Calculated properties

Compound; Space group; System; Method; V/N [Å3/atom]; measured
Ge2Bi2SeTe4; Cm, #8; +2% biaxial strain in the (001) plane; PET-MAD-S 1.6 (machine-learned potential); 33.6; -
VNi2; I4/mmm, #139; -; PET-OMat-S (machine-learned potential); 11.6; VNi2 (Immm): volume 11.57 Å³/atom (diffraction)